First-principles data

| crystal | space group | method | volume [Å³/atom] | measured |
|---|---|---|---|---|
| intermetallic ZrSc2Pt3Zn3 | No. 38 | PET-OMAD-S (machine-learned potential) | 16.9 | - |
| KAlSiO4 | No. 82 | LDA | 14.8 | KAlSiO4 (P63): volume = 14.32 Å³/atom (diffraction) |
| intermetallic IrCo3Ag | No. 160 | BEEF-vdW | 13.5 | - |
| ordered AlP0.5As0.5 | No. 160 | r2SCAN | 21.6 | - |